Computed values

crystal; space group; system; theory; remark; result; lab value
InGa4P3As2; R3m; -; MACE-MPA-0+D3(BJ) (machine-learned potential); -; elastic constant C44 30.27 GPa; -
AlFe2V; I4/mmm; in the unit cell of MnFe2Al; PET-OMat-S (machine-learned potential); -; "elastic constant C44 136.1 GPa; Poisson's ratio (Hill average) 0.244; longitudinal speed of sound in a polycrystal 7.710 km/s; transverse speed of sound in a polycrystal 4.486 km/s; elastic Debye temperature 657.1 K"; -
FeCo2Ni; P-6m2; -; PET-OMat-S (machine-learned potential); -; "elastic constant C44 69.48 GPa; Poisson's ratio (Hill average) 0.273; longitudinal speed of sound in a polycrystal 5.354 km/s; transverse speed of sound in a polycrystal 2.991 km/s; elastic Debye temperature 448.8 K"; -
Ba2AlNbSe6; P4/mmm; -; PET-OMat-S (machine-learned potential); -; elastic constant C44 24.42 GPa; -
Al3As4BiGa2; R3m; -; SevenNet-0 (machine-learned potential); -; elastic constant C44 20.81 GPa; -
HfPtRuSi2; I-4m2; -; PET-OMat-S (machine-learned potential); -; "elastic constant C44 68.30 GPa; Poisson's ratio (Hill average) 0.314; longitudinal speed of sound in a polycrystal 5.238 km/s; transverse speed of sound in a polycrystal 2.727 km/s; elastic Debye temperature 363.1 K"; -
Ca4O5Zn; R-3m; -; rigid-ion Morse (force field); -; "elastic constant C44 83.44 GPa; Poisson's ratio (Hill average) 0.311; longitudinal speed of sound in a polycrystal 7.040 km/s; transverse speed of sound in a polycrystal 3.687 km/s; elastic Debye temperature 526.5 K"; -
CdCu3O4; P3m1; -; PET-OMat-S (machine-learned potential); -; "elastic constant C44 1.83 GPa; Poisson's ratio (Hill average) 0.465"; -
Cs2F6Th; P-62m; -; SevenNet-0 (machine-learned potential); -; "elastic constant C44 10.25 GPa; Poisson's ratio (Hill average) 0.328; longitudinal speed of sound in a polycrystal 3.295 km/s; transverse speed of sound in a polycrystal 1.667 km/s; elastic Debye temperature 204.8 K"; -
N2TaTi; P3m1; -; SevenNet-l3i5 (machine-learned potential); -; "elastic constant C44 38.08 GPa; Poisson's ratio (Hill average) 0.422; longitudinal speed of sound in a polycrystal 5.617 km/s; transverse speed of sound in a polycrystal 2.059 km/s; elastic Debye temperature 298.5 K"; -
Al6Au4Rb; P-6m2; -; PET-OMat-S (machine-learned potential); -; "elastic constant C44 42.01 GPa; Poisson's ratio (Hill average) 0.317; longitudinal speed of sound in a polycrystal 3.926 km/s; transverse speed of sound in a polycrystal 2.031 km/s; elastic Debye temperature 252.8 K"; -
In2NP; P-4m2; -; MACE-MPA-0 (machine-learned potential); -; elastic constant C44 33.61 GPa; -
Ge2MgO6Zn; R3; in the unit cell of MgZnSn2O6; PET-OMAD-S (machine-learned potential); -; elastic constant C44 30.51 GPa; -
Al2LaO6Sc; P4/mmm; -; SevenNet-l3i5 (machine-learned potential); -; "elastic constant C44 90.48 GPa; Poisson's ratio (Hill average) 0.299; longitudinal speed of sound in a polycrystal 7.766 km/s; transverse speed of sound in a polycrystal 4.160 km/s; elastic Debye temperature 634.2 K"; -
B2 CoAl; Pm-3m; on the lattice of CoFe; GGA-PBE; -; "elastic constant C44 144.3 GPa; largest spin moment on one atom 0.000 μB; Poisson's ratio (Hill average) 0.240; longitudinal speed of sound in a polycrystal 7.420 km/s; transverse speed of sound in a polycrystal 4.342 km/s; elastic Debye temperature 634.8 K"; unstrained CoAl (Pm-3m): Debye temperature = 630 K (calorimetric, adiabatic low-temperature calorimetry)
LiNbO3-type magnesium metasilicate; -; -; rigid-ion Morse (force field); -; "elastic constant C44 77.30 GPa; Poisson's ratio (Hill average) 0.305; longitudinal speed of sound in a polycrystal 9.422 km/s; transverse speed of sound in a polycrystal 4.990 km/s; elastic Debye temperature 801.4 K"; "MgSiO3 (Pbca): Poisson's ratio = 0.215 (295 K, Voigt-Reuss-Hill average of measured elastic constants); MgSiO3 (Pnma): transverse speed of sound = 6.49 km/s (polycrystal, Brillouin scattering); MgSiO3 (enstatite, Pbca): Debye temperature = 734 K (298 K, from elastic constants); MgSiO3 (perovskite, Pnma): longitudinal speed of sound = 11.1 km/s (298 K)"
Li2O6SnW; R3; -; PET-OMat-S (machine-learned potential); -; "elastic constant C44 101.6 GPa; Poisson's ratio (Hill average) 0.223; longitudinal speed of sound in a polycrystal 6.264 km/s; transverse speed of sound in a polycrystal 3.742 km/s; elastic Debye temperature 556.7 K"; -
NaKHgTe2; P-4m2; -; GGA-PBEsol; doubtful; "elastic constant C44 1.75 GPa; Poisson's ratio (Hill average) 0.438; longitudinal speed of sound in a polycrystal 2.434 km/s; transverse speed of sound in a polycrystal 0.808 km/s; elastic Debye temperature 82.62 K"; -
ordered InTe0.5Se0.5; R3m; -; DFT-LDA; -; "elastic constant C44 13.83 GPa; Poisson's ratio (Hill average) 0.275"; -
C3Nb2Ta; P-3m1; -; SevenNet-0 (machine-learned potential); -; elastic constant C44 176.4 GPa; -
ZrN (zirconium(III) nitride); Fm-3m; at 9 GPa; GGA-PBE; -; "elastic constant C44 125.2 GPa; Poisson's ratio (Hill average) 0.259; longitudinal speed of sound in a polycrystal 8.277 km/s; transverse speed of sound in a polycrystal 4.719 km/s; elastic Debye temperature 687.1 K"; "ZrN (B1, Fm-3m) at ambient pressure: Debye temperature = 515 K (calorimetric, computed per mole of metal atoms, not per mole of all atoms, low-temperature specific heat); ZrN (Fm-3m) at ambient pressure: C44 = 138 GPa (295 K, neutron scattering), Poisson's ratio = 0.25"
CsCl-type InPd; -; -; DFT-LDA; -; "elastic constant C44 61.03 GPa; Poisson's ratio (Hill average) 0.394; longitudinal speed of sound in a polycrystal 4.269 km/s; transverse speed of sound in a polycrystal 1.788 km/s; elastic Debye temperature 236.4 K"; -
CGe3; P-4m2; -; DFT-LDA; -; "elastic constant C44 93.31 GPa; Poisson's ratio (Hill average) 0.218; Vickers hardness (empirical estimate) 12.07 GPa; longitudinal speed of sound in a polycrystal 6.107 km/s; transverse speed of sound in a polycrystal 3.667 km/s; elastic Debye temperature 478.8 K"; -
face-centered cubic platinum; -; -; r²SCAN; -; elastic constant C44 66.63 GPa; C44 = 76.5 GPa (single crystal, 300 K)
AgAsSr; P6_3/mmc; -; DFT-LDA; -; "elastic constant C44 33.47 GPa; Poisson's ratio (Hill average) 0.246; longitudinal speed of sound in a polycrystal 4.202 km/s; transverse speed of sound in a polycrystal 2.438 km/s; elastic Debye temperature 282.1 K"; Debye temperature = 220 K (single crystal, calorimetric, low-temperature Cp/T fit with T^3 and T^5 terms)
Cs2HgBiCl6; P4/mmm; -; MACE-MPA-0 (machine-learned potential); -; "elastic constant C44 3.84 GPa; Poisson's ratio (Hill average) 0.334; longitudinal speed of sound in a polycrystal 2.800 km/s; transverse speed of sound in a polycrystal 1.398 km/s; elastic Debye temperature 141.5 K"; -
CuNb2Ru; P4/mmm; -; PET-OMat-S (machine-learned potential); -; "elastic constant C44 87.59 GPa; Poisson's ratio (Hill average) 0.365; longitudinal speed of sound in a polycrystal 5.337 km/s; transverse speed of sound in a polycrystal 2.458 km/s; elastic Debye temperature 329.3 K"; -
ZnSnN2; R3m; -; PBE+D3(BJ); -; elastic constant C44 51.03 GPa; -
BaF2O2Zr; R3m; -; SevenNet-0 (machine-learned potential); -; elastic constant C44 54.84 GPa; -
Al2InN5Y2; R3m; -; MACE-MPA-0+D3(BJ) (machine-learned potential); -; "elastic constant C44 100.3 GPa; Poisson's ratio (Hill average) 0.316; longitudinal speed of sound in a polycrystal 7.075 km/s; transverse speed of sound in a polycrystal 3.672 km/s; elastic Debye temperature 540.4 K"; -
AlIn2Sb3; I-4m2; -; PBE+D3; -; "elastic constant C44 29.44 GPa; Poisson's ratio (Hill average) 0.281; Vickers hardness (empirical estimate) 3.495 GPa; longitudinal speed of sound in a polycrystal 3.862 km/s; transverse speed of sound in a polycrystal 2.133 km/s; elastic Debye temperature 218.8 K"; -
Co6MoNb; P-6m2; -; SevenNet-0 (machine-learned potential); -; "elastic constant C44 54.10 GPa; Poisson's ratio (Hill average) 0.397; longitudinal speed of sound in a polycrystal 5.665 km/s; transverse speed of sound in a polycrystal 2.344 km/s; elastic Debye temperature 346.3 K"; -